formula & symmetry & case & functional & remark & result & lab value \\
\hline
h-yttrium indium oxide & - & point defect Nb$_\text{In}$, 1 in 6 & r2SCAN & - & calculated largest spacing between adjacent energy levels near the Fermi level 1.844 eV; calculated energy gap between occupied and unoccupied states 0.715 eV & undoped YInO3 (P63cm): band gap 3.8 eV (powder, diffuse reflectance edge) \\
Cs$_{2}$PtP$_{2}$ & C2/c, #15 & point defect As$_\text{P}$, 1 in 12 & AM05 & - & calculated largest spacing between adjacent energy levels near the Fermi level 0.629 eV; calculated energy gap between occupied and unoccupied states 0.629 eV & - \\
BaSrAg$_{2}$Te$_{2}$F$_{2}$ & P4mm, #99 & point defect Cl$_\text{F}$, 1 in 8 & HISS+SOC & - & calculated largest spacing between adjacent energy levels near the Fermi level 2.370 eV; calculated energy gap between occupied and unoccupied states 2.370 eV & - \\
MgSc$_{2}$HfN$_{4}$ & P2/m, #10 & point defect V$_\text{Hf}$[0], 32-atom cell & HSE06 & - & calculated largest spacing between adjacent energy levels near the Fermi level 0.825 eV; calculated energy gap between occupied and unoccupied states 0.000 eV & - \\
NaLiZnO$_{2}$ & P3m1, #156 & - & evGW0@r2SCAN & - & calculated largest spacing between adjacent energy levels near the Fermi level 3.777 eV; calculated energy gap between occupied and unoccupied states 3.777 eV & - \\
chalcopyrite copper gallium telluride & - & point defect Li$_\text{Ga}$, 1 in 8 & HSE06 & - & calculated largest spacing between adjacent energy levels near the Fermi level 1.187 eV; calculated energy gap between occupied and unoccupied states 0.000 eV & undoped CuGaTe2 (chalcopyrite, I-42d): band gap 1.24 eV \\
TlFeF$_{6}$ & R$\bar{3}$, #148 & point defect F$_\text{i}$[0], 32-atom cell & PBE0 & doubtful & calculated largest spacing between adjacent energy levels near the Fermi level 2.620 eV & - \\
WAlO$_{4}$ & C2/m, #12 & point defect As$_\text{Al}$, 1 in 8 & PBEsol & doubtful: the cells may differ in a second way, such as a distortion that only some of them made, so their differences needn't come from the stated change & calculated largest spacing between adjacent energy levels near the Fermi level 0.601 eV; calculated energy gap between occupied and unoccupied states 0.601 eV & - \\
strontium hafnate & R$\bar{3}$c, #167 & point defect Sb$_\text{Hf}$, 1 in 6 & HSE06 & - & calculated largest spacing between adjacent energy levels near the Fermi level 3.495 eV; calculated energy gap between occupied and unoccupied states 1.202 eV; M$_{tot}$ per cell 1 μB; max. atomic spin moment m$_{s}$ 0.231 μB & undoped SrHfO3 (cubic perovskite, Pm-3m): band gap 6.1 eV \\
La$_{3}$YO$_{6}$ & R$\bar{3}$, #148 & point defect Lu$_\text{La}$, 1 in 12 & vdW-DF-C09 & - & calculated largest spacing between adjacent energy levels near the Fermi level 3.772 eV; calculated energy gap between occupied and unoccupied states 3.772 eV & - \\
beta-KSiH3 & Pnma & Ga substituting for Si, 1 in 8 & HISS & - & calculated largest spacing between adjacent energy levels near the Fermi level 1.643 eV; calculated energy gap between occupied and unoccupied states 1.643 eV; M$_{tot}$ per cell 1 μB; max. atomic spin moment m$_{s}$ 0.048 μB & - \\
CuTaO3 & C2/m & - & PBEsol & - & calculated largest spacing between adjacent energy levels near the Fermi level 1.604 eV; calculated energy gap between occupied and unoccupied states 1.604 eV & CuTaO3 (R-3c): band gap 2.23 eV (powder, diffuse reflectance) \\
Ba$_{2}$Nb$_{2}$O$_{7}$ & P2$_{1}$, #4 & point defect Sc$_\text{Ba}$ (12-fold site), 1 in 8 & HSE06 & - & calculated largest spacing between adjacent energy levels near the Fermi level 3.639 eV; calculated energy gap between occupied and unoccupied states 0.000 eV & - \\
Cs$_{2}$Na$_{3}$LiAs$_{2}$ & Pm, #6 & point defect K$_\text{Na}$ (next to 3 As, 1 Li and 2 Na), 1 in 12 & HSE06 & - & calculated largest spacing between adjacent energy levels near the Fermi level 0.875 eV; calculated energy gap between occupied and unoccupied states 0.875 eV & - \\
Ga6AlBAs8 & Pm & - & HSE06 & - & calculated largest spacing between adjacent energy levels near the Fermi level 1.043 eV; calculated energy gap between occupied and unoccupied states 1.043 eV & - \\
ZrS$_{2}$I$_{2}$ & C2/m, #12 & point defect Zr$_\text{S}$[0] (site 1 of 2), 30-atom cell & HSE06+D3(BJ) & doubtful & calculated largest spacing between adjacent energy levels near the Fermi level 0.875 eV & - \\
perovskite calcium hafnate & - & point defect S$_\text{O}$ (next to 2 Ca and 2 Hf), 1 in 24 & HISS & - & calculated largest spacing between adjacent energy levels near the Fermi level 6.014 eV; calculated energy gap between occupied and unoccupied states 6.014 eV & - \\
Ba$_{3}$Mg$_{2}$Cu$_{2}$Sb$_{4}$ & P$\bar{3}$m1, #164 & point defect P$_\text{Sb}$ (4-fold site), 1 in 16 & HSE06 & - & calculated largest spacing between adjacent energy levels near the Fermi level 0.685 eV; calculated energy gap between occupied and unoccupied states 0.685 eV & - \\
NaLaTl2I6 & R3 & - & r2SCAN & - & calculated largest spacing between adjacent energy levels near the Fermi level 3.301 eV; calculated energy gap between occupied and unoccupied states 3.301 eV & - \\
2H-ScCuO2 & P63/mmc & Si substituting for O, 1 in 16 & HSE06 & - & calculated largest spacing between adjacent energy levels near the Fermi level 1.485 eV; calculated energy gap between occupied and unoccupied states 0.461 eV & undoped ScCuO2 (phase not stated): optical gap 3.3 eV \\
Ga5Al2As2Sb5 & P1 & P substituting for Sb (site 1 of 5), 1 in 10 & GW (G0W0@r2SCAN) & - & calculated largest spacing between adjacent energy levels near the Fermi level 0.977 eV; calculated energy gap between occupied and unoccupied states 0.977 eV & - \\
alpha-cristobalite SiO2 & P41212 & Fe substituting for Si, 6.25% Fe & HSE06 & - & calculated largest spacing between adjacent energy levels near the Fermi level 2.263 eV; calculated energy gap between occupied and unoccupied states 2.241 eV; M$_{tot}$ per cell 4 μB; max. atomic spin moment m$_{s}$ 3.246 μB & undoped SiO2 (phase not stated): band gap 9.0 eV (indirect) \\
MgCd5S2Te4 & P1 & neutral Mg-on-Cd antisite (site 3 of 5), 24-atom cell & r2SCAN & - & calculated largest spacing between adjacent energy levels near the Fermi level 0.941 eV; calculated energy gap between occupied and unoccupied states 0.941 eV & - \\
Ca2MnSbO6 & C2/m & neutral Mn-on-Ca antisite, 40-atom cell & LDA & not the ground state & calculated largest spacing between adjacent energy levels near the Fermi level 0.456 eV; calculated energy gap between occupied and unoccupied states 0.456 eV & - \\